DFT results

- LaCoNiIr3 (space group P-6m2), (11-21) facet: r2SCAN work function Φ 4.29 eV
- Ba3ZrMo2O9 (space group C2): r²SCAN+U heat of formation -2.99 eV atom⁻¹
- Sr3VSb3 (space group P-1): r2SCAN mean atomic volume 33.0 Å3/atom
- ScMgAg (space group P-62m): r2SCAN heat of formation -0.18 eV atom⁻¹
- SrW5Ge3 (space group P21/m): r2SCAN heat of formation -0.10 eV atom⁻¹
- TiGe2O6 (space group C2/c): HSE06 calculated band gap Eg 5.13 eV
- V2Mo5N8 (space group P31m): r2SCAN magnetic moment per atom 0.00 μB per atom
- Na10Ni7Al12O36 (space group C2/m): HSE06 mean atomic volume 10.0 Å3/atom
- AgCuFe2Te4 (space group I-4): r²SCAN+rVV10 mean atomic volume 27.4 Å3/atom
- HfPt6In (space group Fm-3m), (110) surface: r2SCAN surface energy σ 2.03 J/m^2
- BaLaO2 (space group Pm): r2SCAN heat of formation -2.96 eV atom⁻¹
- LiMnTe2 (space group I-42d): r2SCAN magnetic moment per atom 1.00 μB per atom
- KMnF6 (space group R-3): r2SCAN (remark: the magnetic order is undecided) maximum magnetic moment on an individual atom 1.73 μ_B, Js 0.22 T, FM stabilisation energy against the most favourable competing order 1 meV per magnetic atom
- MgPtSn2 (space group Imm2): r2SCAN mean atomic volume 24.6 Å3/atom
- LaPd2VO6 (space group P-1): r2SCAN heat of formation -2.06 eV atom⁻¹
- CrPdGe (space group P-62m): r2SCAN magnetic moment per atom 0.00 μB per atom
- Zr5B3 (space group R-3m): r2SCAN mean atomic volume 16.0 Å3/atom
- YFeO3 (space group R3c): HSE06 average altermagnetic spin splitting (HSE06) 0.035 eV
- Fe6CoRh2 (space group I4/mmm), (103) surface: r2SCAN surface energy σ 2.61 J/m^2
- BaCaY2S5 (space group P21/m): r2SCAN magnetic moment per atom 0.00 μB per atom
- TiGeNbTe4 (space group P-1): r²SCAN+rVV10 heat of formation -0.59 eV atom⁻¹
- NaScTe2 (space group P-3m1): HSE06 calculated direct gap Eg^dir 2.12 eV, calculated Eg^SOC 1.14 eV; vs experiment: NaScTe2 (R-3m): band gap = 1.2 eV (powder, optical absorption)
- Na4Li7Cu3SiTe9 (space group C2221), (510) facet: r2SCAN surface energy σ 0.27 J/m^2
- GeTeSe (space group P21/m): r²SCAN+rVV10 calculated band gap Eg 0.00 eV